Computed values

Formula, Symmetry, Case, measured, Theory, Remark, Computed bandgap energy [eV]
Cr2 Mo3, "P4/mmm, #123", -, -, MN12-SX, -, 0.00
TaP, Cmcm, -, "TaP (I41md): band gap 0 eV (metallic, no gap)", PBEsol, -, 0.00
Cu3 Se2, "R32, #155", -, -, HISS, -, 0.00
O8 Se3 Te1, "Pm, #6", "+2% strain along [010], no Poisson relaxation", -, r2SCAN+D3(BJ), -, 3.72
HfNbPtS6, P3m1, "+2% uniaxial strain along [11-20], other dimensions held", -, r2SCAN+D3(BJ), -, 0.00
orthorhombic CsPbBr₃, -, "under biaxial strain of -1.5% in the (010) plane, other dimensions fixed", -, HSE06@PBE, -, 3.60
As1 Sb1 Te3, "Pm, #6", "Pm configuration, 50% heteroatomic pairs", -, HSE06, -, 0.36
O12 Re1 U3, "Im3̄m, #229", "under biaxial strain of +2.25% in the (110) plane, other dimensions fixed", -, HSE06, doubtful, 0.23
Cu3 In2, "P3̄m1, #164", -, -, HSE06, -, 0.00
ordered Ta₀.₂₅Nb₀.₇₅O₂F, "Pmm2, #25", -, -, HSE06, -, 3.48
Co1 Ge1 Sm1, "P4/nmm, #129", -, -, PBEsol+DMFT, 4f levels left out, 0.00
As3 Bi1 Se6, "P2₁/m, #11", +0.75% (001) biaxial strain, -, GW (G₀W₀@r2SCAN), "doubtful: the step to a band edge, which was taken from another method's bands, may not hold here", 0.94